crystal, symmetry, case, method, remark, result, observed
Sr6CN2Te, P4/mmm, -, SevenNet-0 (machine-learned potential), -, bulk modulus 41 GPa, -
cubic FeAg3, Pm-3m, -, PET-OMat-S (machine-learned potential), not the ground state, formation energy 0.34 eV per atom, -
rhombohedral HfTiS4, R-3m, -, DFT (PBE), -, computed band gap 0.00 eV, -
tetragonal LiBiSn2O6, P4/mmm, -, mBJ, doubtful, hole mass (harmonic mean over directions) 2.041 m_e, -
rhombohedral LaSc2AlO6, R32, -, MACE-MPA-0 (machine-learned potential), -, lowest optical phonon at the zone centre (negative if imaginary) -175.8 cm⁻¹, -
rhombohedral BiAs, R3m, -, DFT-LDA, -, volume 26.6 Å³ per atom, -
monoclinic Ga5P2As2Sb, Cm, "+2% biaxial strain in the (001) plane, other dimensions held", GFN1-xTB (tight binding), -, "energy relative to the unstrained cell 8.130 meV/atom; mean in-plane stress, positive in tension 2.563 GPa", -
triclinic Al2SnO5, P-1, +1.6% biaxial strain in the (001) plane, DFT (PBE), -, volume 11.2 Å³ per atom, -
AuAgPdSn, P3m1, -, SevenNet-l3i5 (machine-learned potential), -, formation energy 0.07 eV per atom, -
Ba3SnTi2O9, P4/mmm, -1% biaxial strain in the (100) plane, CHGNet 0.3.0 (machine-learned potential), -, "energy relative to the unstrained cell 2.536 meV/atom; mean in-plane stress, positive in tension -2.906 GPa", -
rhombohedral RbZn2BO3F2, R32, -, SCAN, -, mean electron effective mass 0.52 electron masses, -
Ru2CuAl6, C2/m, +4.5% shear strain between [010] and [100], DFT (PBEsol), doubtful, shear stress 5.967 GPa, -
cubic Mn16HgAl12, I-43m, -, DFT (PBE), -, lattice constant a 9.420 Å, -
Sn7Si, P3m1, +0.75% biaxial strain in the (10-10) plane, r2SCAN+D3(BJ)-ATM, -, volume 33.2 Å³ per atom, -
cubic LaB6, Pm-3m, at 5 GPa, DFT (PBEsol), -, volume 9.8 Å³ per atom, LaB6 (Pm-3m) at ambient pressure: volume 10.26 Å³/atom (diffraction)
hexagonal ZrCo6Ge3Si3, P-6m2, -, DFT (PBEsol), -, volume 12.3 Å³ per atom, -
monoclinic Si3C2Ge, Cm, at 9 GPa, DFT (PBEsol), -, lattice constant a 16.71 Å; lattice constant b 2.845 Å; lattice constant c 6.593 Å; density 4.072 g/cm³; mean distance to the nearest neighbour 1.879 Å; shortest distance from Si to its first shell of neighbours 1.811 Å, -
monoclinic FeAsS, P21/c, -3% biaxial strain in the (100) plane, PET-OMat-S (machine-learned potential), -, "energy relative to the unstrained cell 34.48 meV/atom; mean in-plane stress, positive in tension -13.60 GPa", -
orthorhombic HfZr2MoB8, Pmmm, -, DFT (PBEsol), -, volume 9.6 Å³ per atom, -
monoclinic InGaAlP3, Cm, -1.6% biaxial strain in the (100) plane, PBE0@PBE, -, computed band gap 2.59 eV, -
Mo2SeS3, -, "isolated sheet, -1.6% biaxial strain in its plane", HSE03, doubtful, electron affinity 3.57 eV, -
rhombohedral PbCdTe2, R-3m, -, DFT (PBEsol), -, lattice constant a 4.406 Å; lattice constant c 21.48 Å; density 7.930 g/cm³; mean distance to the nearest neighbour 3.067 Å, -
orthorhombic AlBAs2, Pmma, -, DFT-LDA, doubtful, density of states within about 0.2 eV of the Fermi level 0.052 states/eV per atom, -
orthorhombic Sr2YNi3O7, Pmm2, -, PBE+U, -, largest spin moment on one atom 1.660 μB, -